SevenNet-l3i5 (machine-learned potential) gives Sr3Ti2SnO9 in P4/mmm (+4.5% biaxial strain in the (001) plane) a cell volume per atom of 13.7 Å³/atom.

GFN1-xTB (tight binding) gives ordered MoS1.75Se0.25 in Pm (+2.25% uniaxial strain along [010]) (remark: doubtful: it relaxed to a cell whose proportions differ from the given one's by over 8%) a cell volume per atom of 18.5 Å³/atom.

PET-OMat-S (machine-learned potential) predicts that MnFe3Ge8 in C222 has a cell volume per atom of 14.6 Å³/atom.

AM05 predicts that CrMoN2 in P4/mmm has a cell volume per atom of 9.3 Å³/atom.

GGA-PBEsol predicts that Pb3Ti2SnO9 in P4mm has a cell volume per atom of 12.9 Å³/atom.

LDA gives CdMnSe2 in R-3m a cell volume per atom of 20.1 Å³/atom.

GGA-PBE gives rhombohedral Sb a cell volume per atom of 31.9 Å³/atom. Experiment gives Sb (R-3m) a volume of 30.20 Å³/atom (diffraction).

non-SCC DFTB (tight binding) gives alpha-quartz SiO2 in P3221 (+1% biaxial strain in the (0001) plane) a cell volume per atom of 12.5 Å³/atom. When unstrained SiO2 (P3221) is measured, the volume is 12.56 Å³/atom (diffraction).

GGA-PBEsol predicts that Pb2ZrSnO6 in Pmm2 (+3.6% biaxial strain in the (010) plane) has a cell volume per atom of 14.8 Å³/atom.

GGA-PBEsol gives C3Si5 in P3m1 a cell volume per atom of 11.4 Å³/atom.

GGA-PBE predicts that NiAs-type MoN has a cell volume per atom of 10.1 Å³/atom. In the lab, MoN (P63mc) shows a volume of 10.01 Å³/atom (diffraction).

MACE-MPA-0+D3(BJ) (machine-learned potential) gives MgLaScO4 in I4mm (at 8 GPa) a cell volume per atom of 11.6 Å³/atom.

GGA-PBE gives ordered Mg0.5Zn0.5Se in P3m1 (P3m1 order with 38% unlike pairs) a cell volume per atom of 25.2 Å³/atom.

GGA-PBE predicts that ZnGeN2 in R-3m has a cell volume per atom of 9.9 Å³/atom. As measured, ZnGeN2 (Pna21) has a volume of 11.40 Å³/atom (diffraction).

vdW-DF-cx predicts that CuAlAsCl in R3m (-2.4% biaxial strain in the (0001) plane) has a cell volume per atom of 21.3 Å³/atom.

GGA-PBE gives ordered In0.8Ga0.2P in Imm2 a cell volume per atom of 25.4 Å³/atom.

GGA-PBEsol predicts that 211 MAX phase Zr2AlC has a cell volume per atom of 17.0 Å³/atom.

r2SCAN+D3(BJ)-ATM gives Ba3Zr2S7 in I4/mmm (-1.6% biaxial strain in the (001) plane) a cell volume per atom of 26.0 Å³/atom. As measured, unstrained Ba3Zr2S7 (I4/mmm) has a volume of 26.55 Å³/atom (295 K, diffraction).

r²SCAN gives BaPCl in Cc (-2% biaxial strain in the (001) plane) a cell volume per atom of 30.5 Å³/atom.

GGA-PBE predicts that Nb3TiO8 in Cmmm (-1.5% uniaxial strain along [010]) has a cell volume per atom of 11.6 Å³/atom.

PET-OMat-S (machine-learned potential) predicts that V4ZrN5 in R-3m has a cell volume per atom of 9.4 Å³/atom.

GGA-PBE gives V2Al in P4_2/mnm a cell volume per atom of 14.0 Å³/atom.

CHGNet 0.3.0 (machine-learned potential) gives GeSi15 in P3m1 a cell volume per atom of 20.6 Å³/atom.

PET-MAD-S 1.6 (machine-learned potential) gives rocksalt TlBr a cell volume per atom of 37.2 Å³/atom. In the lab, TlBr (Pm-3m) shows a volume of 31.52 Å³/atom (diffraction).

GGA-PBEsol gives HgGeO3 in R32 (at 12 GPa) a cell volume per atom of 11.0 Å³/atom.

LDA predicts that ordered Sn0.5Ge0.5Se in R-3m has a cell volume per atom of 23.3 Å³/atom.

GGA-PBEsol gives Sr2BiTaO6 in Pmm2 a cell volume per atom of 16.7 Å³/atom.

GGA-PBEsol gives Mn5O8 in C2/m (-1% biaxial strain in the (001) plane) (remark: doubtful: this method may have relaxed the cell to another structure than the given one) a cell volume per atom of 9.9 Å³/atom. When unstrained Mn5O8 (C2/m) is measured, the volume is 10.42 Å³/atom (diffraction).

SevenNet-0 (machine-learned potential) gives Li2NbBiO6 in R3 (-1.6% uniaxial strain along [1-100]) a cell volume per atom of 12.3 Å³/atom.

LDA gives ordered In0.5Ga0.5Sb in P3m1 (-2.4% uniaxial strain along [11-20]) a cell volume per atom of 30.4 Å³/atom.

revPBE gives NiSbSe4 in P2/m (+0.75% biaxial strain in the (001) plane) a cell volume per atom of 23.4 Å³/atom.

GGA-PBE predicts that Sr2TiRuO6 in I4/m (+2.4% biaxial strain in the (001) plane) has a cell volume per atom of 12.6 Å³/atom.